When AsSeI (P21/c) is measured, the volume is 30.09 Å³/atom (diffraction). Calculations on AsSeI [P2_1/c] with optB86b-vdW (remark: it relaxed far from the starting structure) yield a mean atomic volume of 28.9 Å3/atom.
As measured, AgGaTe2 (I-42d) has a formation enthalpy of -140.2 kJ/mol. With BEEF-vdW, we obtain for chalcopyrite AgGaTe2 an enthalpy of formation of -0.28 eV/atom.
In the lab, As2S3 (P21/c) shows a volume of 23.14 Å³/atom (diffraction). Calculations on orpiment (As2S3) [P2_1/c] with MS2 yield a mean atomic volume of 26.1 Å3/atom.
In the lab, Cu3Au (Pm-3m) shows a bulk modulus of 152 GPa. Calculations on auricupride (Cu3Au) with HSE yield a bulk modulus B0 of 135 GPa.